Computed values

Formula & Symmetry & Functional & Average volume per atom [Å³/atom] & observed \\
\hline
manganese vanadium fluoride MnVF$_{8}$ & C2/m & r²SCAN+U & 12.8 & - \\
sulvanite Cu$_{3}$VS$_{4}$ & - & PBE & 20.0 & volume = 19.59 Å³/atom (diffraction) \\
manganese vanadium oxide MnV$_{4}$O$_{5}$ & P$\bar{1}$ & r²SCAN+U & 10.2 & - \\
F9 Sb1 Xe1 & P1 & r²SCAN+D4 & 15.4 & - \\
cerium zinc fluoride CeZnF$_{6}$ & R$\bar{3}$ & r²SCAN+U & 15.5 & - \\
silver vanadium fluoride AgVF$_{7}$ & P2$_{1}$/m & r²SCAN+U & 16.4 & - \\
iron vanadium oxide Fe$_{3}$VO$_{6}$ & Pna2$_{1}$ & r²SCAN+U & 10.7 & - \\
potassium palladium sulfide K$_{2}$PdS$_{2}$ & Immm & HSEsol & 23.4 & - \\
intermetallic Hf$_{2}$Ta$_{2}$Sn & R$\bar{3}$m & r²SCAN & 20.1 & - \\
K2NiCl6 & Fm-3m & PBE & 26.2 & - \\
manganese arsenide Mn$_{3}$As$_{2}$ & F$\bar{4}$3m & r²SCAN & 20.7 & - \\
Al1 Cl1 Se1 & P2$_{1}$/c & r²SCAN+rVV10 & 26.3 & - \\
monoclinic europium oxyhydroxide & - & r²SCAN+rVV10 & 11.7 & - \\
thallium scandium fluoride Tl$_{3}$ScF$_{6}$ & P2$_{1}$/c & r²SCAN & 19.1 & - \\
palladium titanium fluoride PdTiF$_{8}$ & Imm2 & PBE & 13.7 & - \\
gadolinium iron boride GdFeB$_{4}$ & Cmmm & r²SCAN & 9.8 & - \\